With HSE06+D3(BJ), we obtain for Pt4Se10Sn (space group P-3m1, No. 164) a density of states within about 0.4 eV of the Fermi energy of 0.133 states/eV per atom.

With hybrid DFT (HSE06), we obtain for a neutral Ti interstitial in Mo3N4Ti5 (space group Pmm2, No. 25) (24-atom simulation cell) a density of states within about 0.4 eV of the Fermi energy of 0.420 states/eV per atom.

Calculations on L12 Co3Ti with DFT (r2SCAN) (remark: doubtful) yield a density of states within about 0.4 eV of the Fermi energy of 0.747 states/eV per atom, a degree of spin polarisation around EF of -89.71 % and a highest spin moment of any atom of 1.296 Bohr magnetons.

With DFT-PBEsol, we obtain for the neutral Ni vacancy in Cu7Ni (space group P2/m, No. 10) (32-atom simulation cell) a density of states within about 0.4 eV of the Fermi energy of 0.424 states/eV per atom.

Calculations on a B atom occupying a C lattice site (site 3 of 3) in C3Hf4N4Ti3 (space group R3m, No. 160) (x_B = 11.1%) with DFT (r2SCAN) yield a density of states within about 0.4 eV of the Fermi energy of 0.290 states/eV per atom.

Calculations on a neutral Ba-on-Ga antisite defect (site 2 of 5) in Ba2Ga7In (space group P-4m2, No. 115) (30-atom simulation cell) with DFT-PBEsol yield a density of states within about 0.4 eV of the Fermi energy of 0.313 states/eV per atom.

With r²SCAN+SOC, we obtain for a Mg atom occupying a Zn lattice site in AgBa4Zn (space group P4/mmm, No. 123) (substitution level 1/4) a density of states within about 0.4 eV of the Fermi energy of 1.006 states/eV per atom.

With rVV10, we obtain for neutral interstitial Cu in Se3TaTeW (space group Imm2, No. 44) (24-atom simulation cell) a density of states within about 0.4 eV of the Fermi energy of 0.329 states/eV per atom.

With WC, we obtain for BiC2La6Sb (space group Fm-3m, No. 225) a density of states within about 0.4 eV of the Fermi energy of 0.759 states/eV per atom.

Calculations on Ce3UB3C5 (space group Pmm2) with hybrid DFT (HSE06) yield a density of states within about 0.4 eV of the Fermi energy of 0.372 states/eV per atom.

With HSE12, we obtain for the neutral Ga vacancy in Ca5Ga2Mg (space group Fmmm, No. 69) (32-atom simulation cell) a density of states within about 0.4 eV of the Fermi energy of 0.621 states/eV per atom.

Calculations on a Pb atom occupying a Sb lattice site in S3SbSc4 (space group P63/mmc, No. 194) (substitution level 1/6) with DFT (LDA) yield a density of states within about 0.4 eV of the Fermi energy of 0.534 states/eV per atom.

With DFT-PBEsol, we obtain for a neutral Fe-on-Ni antisite defect (site 4 of 5) in FeMoNi14 (space group P4/mmm, No. 123) (32-atom simulation cell) a density of states within about 0.4 eV of the Fermi energy of 1.378 states/eV per atom, a degree of spin polarisation around EF of -33.47 %, a total spin magnetic moment of the cell of 17.69 Bohr magnetons and a highest spin moment of any atom of 2.808 Bohr magnetons.

Calculations on neutral interstitial B in NOTi6 (space group P-31c, No. 163) (64-atom simulation cell) with MVS yield a density of states within about 0.4 eV of the Fermi energy of 0.548 states/eV per atom.

Calculations on Co2B (dicobalt boride) (space group I4/mcm, No. 140) with DFT (LDA) yield a density of states within about 0.4 eV of the Fermi energy of 1.091 states/eV per atom, a degree of spin polarisation around EF of -47.54 % and a highest spin moment of any atom of 0.919 Bohr magnetons. Measurements on it find an ordered moment of 0.8 μB (tetragonal CuAl2-type, for Co).

With OFR2, we obtain for a neutral Au-on-Zn antisite defect in Au2PdZn2 (space group R-3m, No. 166) (35-atom simulation cell) a density of states within about 0.4 eV of the Fermi energy of 0.245 states/eV per atom.

With DFT-PBEsol, we obtain for Al3Ge2MnY3 (space group P-62m, No. 189) a density of states within about 0.4 eV of the Fermi energy of 0.512 states/eV per atom, a degree of spin polarisation around EF of -48.60 %, a highest spin moment of any atom of 1.921 Bohr magnetons, a MCA energy (positive for easy-axis anisotropy) of -0.030 meV/atom, a magneto-crystalline anisotropy energy (MAE) per volume (positive values favour an easy axis) of -0.254 MJ/m³ and an orbital magnetic moment of the most magnetic element of 0.044 Bohr magnetons.

Calculations on Nb substituting for Sc (next to 12 Al, 1 La and 3 Sc) in LaSc3Al8 (space group P3m1) (1 in 9) with DFT-PBEsol yield a density of states within about 0.4 eV of the Fermi energy of 0.556 states/eV per atom.

With DFT (r2SCAN), we obtain for Fe8Hf2TaZr (space group P3m1, No. 156) a density of states within about 0.4 eV of the Fermi energy of 0.592 states/eV per atom, a degree of spin polarisation around EF of 9.21 % and a highest spin moment of any atom of 2.601 Bohr magnetons.

Calculations on Ga substituting for Al in TiAlN2 (space group I-42d) (1 in 8) with DFT (LDA) yield a density of states within about 0.4 eV of the Fermi energy of 0.530 states/eV per atom.

Calculations on Ga3La2Pt4Sc (space group P-4m2, No. 115) with hybrid DFT (HSE06) yield a density of states within about 0.4 eV of the Fermi energy of 0.525 states/eV per atom.

Calculations on HfS2Se2Sn (space group P2/m, No. 10) with r²SCAN+D3(BJ) yield a density of states within about 0.4 eV of the Fermi energy of 0.168 states/eV per atom.

With TM, we obtain for a neutral Al vacancy in Y3Au2Al (space group P4/mmm) (24-atom cell) a density of states within about 0.4 eV of the Fermi energy of 0.749 states/eV per atom.

With DFT (r2SCAN), we obtain for a neutral Al vacancy in MoPd6Al (space group P4/mmm) (32-atom cell) a density of states within about 0.4 eV of the Fermi energy of 0.560 states/eV per atom, a degree of spin polarisation around EF of 22.44 %, a total spin magnetic moment of the cell of 2.451 Bohr magnetons and a highest spin moment of any atom of 0.583 Bohr magnetons.

Calculations on Cu2HfPd5 (space group C2/m, No. 12) with optPBE-vdW yield a density of states within about 0.4 eV of the Fermi energy of 0.274 states/eV per atom.

With DFT (LDA), we obtain for a Sb atom occupying a Nb lattice site in Nb3S4 (space group P63/m, No. 176) (substitution level 1/12) a density of states within about 0.4 eV of the Fermi energy of 0.341 states/eV per atom.

With OFR2, we obtain for the neutral Co vacancy in Co4FeNb (space group F-43m, No. 216) (24-atom simulation cell) a density of states within about 0.4 eV of the Fermi energy of 1.163 states/eV per atom, a degree of spin polarisation around EF of -58.86 %, a total spin magnetic moment of the cell of 27.45 Bohr magnetons and a highest spin moment of any atom of 2.699 Bohr magnetons.

Calculations on a Cd atom occupying a Ga lattice site (site 2 of 4) in Ga8Sr3 (space group C2/m, No. 12) (substitution level 1/24) with DFT (r2SCAN) yield a density of states within about 0.4 eV of the Fermi energy of 0.367 states/eV per atom.

With TM, we obtain for a Lu atom occupying a Sc lattice site in Cu4RhSc (space group F-43m, No. 216) (substitution level 1/4) a density of states within about 0.4 eV of the Fermi energy of 0.611 states/eV per atom.

With DFT-PBEsol, we obtain for Ge2Rh3Zr (space group P63/mmc, No. 194) a density of states within about 0.4 eV of the Fermi energy of 0.354 states/eV per atom, an isotropic shear modulus μ (Hill approximation) of 77.89 GPa, a modulus of elasticity (Hill average) of 207.6 GPa, an elastic modulus C11 of 336.1 GPa, an elastic modulus C12 of 184.0 GPa and an elastic modulus C13 of 135.6 GPa.

Calculations on Mg4NiRh (space group I422, No. 97) with MN15-L yield a density of states within about 0.4 eV of the Fermi energy of 0.424 states/eV per atom.

Calculations on a neutral Ta-on-Sn antisite defect in Sn2Ta (space group P3112, No. 151) (27-atom simulation cell) with hybrid DFT (HSE06) yield a density of states within about 0.4 eV of the Fermi energy of 0.346 states/eV per atom.